First-principles data

According to DFT-PBEsol, ordered Sc₀.₅In₀.₅N [P3m1] (-3% biaxial strain in the (0001) plane) has a mean atomic volume of 14.4 A^3/atom.
At the DFT (r2SCAN) level, GeSc2Se2Te2 [I-4m2] shows a mean atomic volume of 26.2 A^3/atom.
At the DFT-PBE level, Al₄Ni₃Pt [P4/mmm] (+2% biaxial strain in the (100) plane) shows a mean atomic volume of 12.9 A^3/atom.
At the DFT-PBEsol level, Pb3SnSeTe3 [P4/mmm] shows a mean atomic volume of 31.4 A^3/atom.
According to PET-MAD-S 1.6 (machine-learned potential), ZrLa₂N₂S₂ [P6̄m2] has a mean atomic volume of 20.5 A^3/atom.
At the PBE+U level, MnTi₂Ag₆F₁₈ [P3̄m1] shows a mean atomic volume of 15.9 A^3/atom.
Experimentally, ReSTe (F-43m) has a volume of 21.11 Å³/atom (296 K, diffraction). According to SevenNet-0 (machine-learned potential), ReSTe [F4̄3m] has a mean atomic volume of 22.8 A^3/atom.
According to SevenNet-0+D3(BJ) (machine-learned potential), ordered In₀.₄Ga₀.₆N [R3m] has a mean atomic volume of 13.2 A^3/atom.
In the lab, unstrained InP (F-43m) shows a volume of 25.03 Å³/atom (diffraction). According to Vashishta (force field), zincblende InP [F4̄3m] (-4.5% biaxial strain in the (001) plane) has a mean atomic volume of 24.5 A^3/atom.
At the DFT (r2SCAN) level, ordered Ta₀.₅Nb₀.₅MoP₂ [Amm2] (+3% biaxial strain in the (001) plane) shows a mean atomic volume of 15.7 A^3/atom.
According to PBE+D3(BJ), ordered In₀.₅Ga₀.₅P₀.₆₂₅As₀.₃₇₅ [Cm] (-0.8% uniaxial strain along [010]) has a mean atomic volume of 24.1 A^3/atom.
At the DFT (LDA) level, NbSSe [P3m1] shows a mean atomic volume of 19.6 A^3/atom.